DFT results

Task: estimate the revPBE result for Pt4S5Se3 (space group Cm) (remark: doubtful: it includes the strain energy of another functional's geometry).
Answer: ΔEf -0.26 eV per atom

Task: estimate the PBEsol result for dicalcium ruthenate (space group Cmce) ((001) plane strained biaxially by +1%).
Answer: electronic density of states near the Fermi level (within about 0.4 eV) 0.410 states/eV per atom, spin polarization P close to the Fermi level -10.92 % and highest spin magnetic moment among all atomic sites 0.812 Bohr magnetons
Experimentally, Ca2RuO4 (Pbca) has an ordered moment of 1.3 μB (for Ru, by neutron diffraction, on a powder).

Q: What does HSE06 give for Na₂MgC₂O₆ (space group R-3)?
A: The theoretical lowest direct bandgap is 6.601 eV.

Q: What does PBEsol+D3(BJ) give for lutetium aluminum oxide (LuAl₃O₆) (space group R3)?
A: The polycrystalline shear modulus in the Voigt-Reuss-Hill approximation is 112.8 GPa, the Hill Young's modulus EH is 285.3 GPa, the elastic stiffness c11 is 394.5 GPa, the elastic stiffness c12 is 163.9 GPa and the elastic stiffness c13 is 104.6 GPa.

Q: What does r²SCAN+rVV10 give for molybdenum iron nitride (Mo₃Fe₃N) (space group Fd-3m) (remark: not the ground state)?
A: The electronic density of states near the Fermi level (within about 0.4 eV) is 0.734 states/eV per atom, the spin polarization P close to the Fermi level is -0.77 % and the highest spin magnetic moment among all atomic sites is 2.517 Bohr magnetons.

Q: What does MACE-MPA-0+D3(BJ) (machine-learned potential) give for hexagonal cadmium(II) telluride?
A: The wavenumber of the lowest-lying optical phonon at the Brillouin zone centre (negative if imaginary) is 22.04 cm-1.

Q: What does PBE give for Cd₂Zn₂S₃Se (space group P3m1)?
A: The average volume per atom is 24.1 A^3/atom.

Task: estimate the PBE result for yttrium scandium indium nitride (YSc₂In₂N₅) (space group Imm2) ((001) plane strained biaxially by +0.8%).
Answer: E_strain 1.855 meV atom⁻¹ and direction-averaged in-plane stress σip (positive for tension) 2.837 GPa

Q: What does LDA give for Hf₄SO₇ (space group P1) (+2% strain along the [010] axis, no transverse cell relaxation)?
A: The nearest-neighbor distance averaged over all atoms is 2.098 Å, the shortest bond length from Hf to its first coordination sphere is 2.002 Å and the distance from hafnium to the furthest atom in its first coordination sphere is 2.437 Å.

Q: What does PBE give for scandium lead tantalum oxide (ScPb₂TaO₆) (space group Amm2) ((100) plane strained biaxially by +1.5%)?
A: The average volume per atom is 14.5 A^3/atom.

Q: What does r²SCAN give for ordered Sn₀.₅Ge₀.₄Si₀.₁ (space group Cm)?
A: The average volume per atom is 28.3 A^3/atom.

Task: estimate the LDA result for ordered W₀.₅Mo₀.₅N (space group P3m1) (-2.4% (0001) biaxial strain, out-of-plane dimension fixed).
Answer: electronic density of states near the Fermi level (within about 0.2 eV) 0.343 states/eV per atom

Q: What does PBEsol give for BaCl2 (space group Pnma)?
A: The distance from barium to the furthest atom in its first coordination sphere is 3.521 Å.

Task: estimate the LDA+SOC result for InGa₃Se₃S (space group P3m1).
Answer: me* 0.10 m_e

Q: What does RPBE give for ferroelectric lithium metatantalate (space group R3c)?
A: The average volume per atom is 11.1 A^3/atom.
In experiments on it, the volume is 10.57 Å³/atom (293 K, diffraction).

Task: estimate the HSE06@PBE result for barium bismuth niobium oxide (Ba₂BiNbO₆) (space group I4/m).
Answer: theoretical lowest direct bandgap 3.527 eV
In the lab, Ba2BiNbO6 (double perovskite, R-3) shows a smallest direct gap of 3.24 eV (film, UV-vis transmission and reflection).

Task: estimate the r²SCAN result for NaCl-type indium monoantimonide ((001) plane strained biaxially by +1%).
Answer: wavenumber of the lowest-lying optical phonon at the Brillouin zone centre (negative if imaginary) 88.47 cm-1

Task: estimate the PBE result for beta1-NiZn ((001) plane strained biaxially by +2%).
Answer: strain component in the direction normal to (001) -3.288 %

Q: What does LDA give for potassium yttrium cadmium nitride (KYCdN₂) (space group P-4m2)?
A: The theoretical lowest direct bandgap is 1.291 eV.

Q: What does MACE-MPA-0 (machine-learned potential) give for barium silver oxide (BaAg₂O₂) (space group I4₁/amd)?
A: The average volume per atom is 19.7 A^3/atom.

Task: estimate the LDA result for palladium mercury magnesium oxide (Pd₂HgMgO₄) (space group C2/m).
Answer: ΔEf -1.00 eV per atom

Task: estimate the LDA result for the Ti-Cu-Bi compound TiCuBi (space group P6₃/mmc).
Answer: magnetic moment per atom 0.16 μB per atom

Q: What does PET-MAD-S 1.6 (machine-learned potential) give for ZnHfP2 (space group R3m)?
A: The elastic stiffness c44 is 9.16 GPa, the VRH Poisson's ratio is 0.382, the vL (polycrystal) is 4.084 km s⁻¹, the transverse sound velocity vt of the polycrystalline aggregate is 1.783 km s⁻¹ and the Debye temperature (elastic) is 212.2 K.

Task: estimate the GFN1-xTB (tight binding) result for AlB₅N₆ (space group R3).
Answer: average volume per atom 6.8 A^3/atom

Q: What does SevenNet-0 (machine-learned potential) give for cadmium zinc aluminum oxide (CdZnAl₄O₈) (space group Cm)?
A: The bulk modulus B0 is 166 GPa.

Q: What does r²SCAN give for TiCo2 (space group P63/mmc) (remark: doubtful)?
A: The electronic density of states near the Fermi level (within about 0.4 eV) is 1.121 states/eV per atom, the spin polarization P close to the Fermi level is -42.52 % and the highest spin magnetic moment among all atomic sites is 1.411 Bohr magnetons.

Q: What does PET-OMat-S (machine-learned potential) give for Mg3ZnO4 (space group Pm-3m) (+2% biaxial strain in the (001) plane)?
A: The average volume per atom is 10.0 A^3/atom.

Task: estimate the PET-MAD-S 1.6 (machine-learned potential) result for LuReNiAl (space group F-43m) (+3.6% biaxial strain in the (001) plane).
Answer: average volume per atom 16.2 A^3/atom

Task: estimate the PBEsol result for silver tantalate (space group R-3c).
Answer: a 5.478 Å, c-axis lattice parameter 13.82 Å, crystal density 9.344 g/cm³, nearest-neighbor distance averaged over all atoms 2.066 Å, shortest bond length from Ta to its first coordination sphere 1.992 Å and distance from tantalum to the furthest atom in its first coordination sphere 1.992 Å
In the lab, AgTaO3 (perovskite type) shows a density of 9.244 g/cm³ (X-ray cell volume).

Q: What does PET-OMat-S+D3(BJ) (machine-learned potential) give for TiSiC₂ (space group P6₃mc)?
A: The wavenumber of the lowest-lying optical phonon at the Brillouin zone centre (negative if imaginary) is 83.04 cm-1.

Task: estimate the r²SCAN result for BiTeF (space group P6₃mc).
Answer: hole effective mass mh* harmonically averaged over directions 0.414 m_e

Q: What does revPBE give for the Ba-Zr-Au-Al compound BaZrAu₄Al₄ (space group P4mm)?
A: The electronic density of states near the Fermi level (within about 0.2 eV) is 0.508 states/eV per atom.